ordered Mg0.25Hg0.75Te in #215 by PBEsol => ΔHf -0.30 eV per atom
L10 PtV by PBEsol => lowest q = 0 optical phonon frequency ν_opt (minus sign if imaginary) 176.7 cm^-1, average linear CTE at 300 K 7.804 ×10⁻⁶ K⁻¹, linear thermal expansion coefficient perpendicular to the c axis at 300 K 7.026 ×10⁻⁶ K⁻¹, c-axis coefficient of thermal expansion (CTE) at 300 K 9.360 ×10⁻⁶ K⁻¹, Grüneisen γ(300 K) 2.211
D019 Ni3Sn, -1.6% biaxial strain in the (10-10) plane by SevenNet-l3i5 (machine-learned potential) => strain energy per atom 4.492 meV/atom, average in-plane normal stress (+ tensile, − compressive) -3.514 GPa
ordered KSnTe0.5Se2.5 in #1 by mBJ (remark: doubtful) => conduction-band effective mass 0.84 m₀
Co2LaMgP2 in #164 by HSE06 => DOS near EF (about ±0.2 eV) 0.425 states/eV per atom, Hill-averaged shear modulus GH 72.66 GPa, Hill Young's modulus EH 183.2 GPa, elastic tensor component C11 225.1 GPa, elastic tensor component C12 85.88 GPa, elastic tensor component C13 74.00 GPa
BaPt2As in I-42d by r²SCAN+SOC => mean atomic volume 27.5 Å³ per atom
Ba3As2O8 in R-3m by HSE06+BSE => binding energy of the lowest Q = 0 exciton 1.087 eV, refractive index n at 589 nm with electron-hole interaction 1.908
As2SSe2 in #166, -1.5% biaxial strain in the (0001) plane by TASK => calculated Eg^dir 0.900 eV
O4SnZr in #65, at 2 GPa by LDA => calculated band-gap energy 2.14 eV
ordered AgIn0.5Ga0.5O2 in #164 by MS-B86bl => calculated band-gap energy 0.39 eV
ordered Ba0.5Ca0.5HOAt in #8 by AM05 => reciprocal of the direction-averaged inverse hole effective mass 0.880 m₀, alloy formation enthalpy from the C2/m parent compounds CaHOAt and BaHOAt 13.31 meV/atom
AuCoNa2O4 in #6 by PBEsol => lattice constant a 3.600 angstrom, lattice parameter b 5.660 angstrom, unit cell dimension c 5.781 angstrom, density ρ 5.428 g/cm³, ⟨dNN⟩ 1.977 angstrom, angle between the a and c axes of the conventional cell 108.1 °
Ta5V in #65 by LAK => DOS near EF (about ±0.2 eV) 1.303 states/eV per atom
KNa3S4Ti in #215 by r2SCAN => calculated band-gap energy 2.95 eV
L12 AlCu3 in #221 by PBEsol => mean atomic volume 12.0 Å³ per atom
BrCa4ISTe in #10 by optPBE-vdW => ΔHf -1.70 eV per atom
NaO2Cl in C2/c, -0.5% uniaxial strain along [001] by r²SCAN+D3(BJ) => low-frequency dielectric constant 4.4
At3KRb2 in #164 by PBEsol => calculated band-gap energy 2.92 eV
NW in #221 by r2SCAN => B0 374 GPa; vs observed: NW (P-6m2): bulk modulus = 383 GPa
zinc-blende InSb in F-43m, -1.2% uniaxial strain along [001] by r2SCAN => strain energy per atom 0.578 meV/atom, uniaxial stress (tension positive) -0.447 GPa
Ga3P2Sb in #119, at 3 GPa by PET-MAD-S 1.6+D3(BJ) (machine-learned potential) => average κL at 300 K 27.33 W/m-K, κ_lat ⊥ c at 300 K 31.12 W/m-K, Tr(κL)/3 at 300 K with zero isotopic mass variance 28.50 W/m-K
Al2NP in #156, -0.5% biaxial strain in the (0001) plane by BLYP => strain energy per atom 0.523 meV/atom, average in-plane normal stress (+ tensile, − compressive) -1.011 GPa
ordered Ga0.4Al0.6N in #160, at 4 GPa by PBEsol (remark: without LO-TO splitting) => highest Γ-point phonon frequency 843 cm^-1
Pb4Cd2S3Se3 in C2/m by HSE06 => calculated band-gap energy 0.95 eV